DFT results

Q: What does DFT-PBEsol give for BaClSb (Cc) (+0.5% uniaxial strain along [010])?
A: The mean atomic volume is 36.0 A^3/atom.

When unstrained BaGa2As2 (P21/c) is measured, the volume is 25.62 Å³/atom (200 K, diffraction).
Q: What does PET-OMat-S (machine-learned potential) give for BaGa2As2 (P21/c) (+1.2% biaxial strain in the (001) plane)?
A: The mean atomic volume is 27.3 A^3/atom.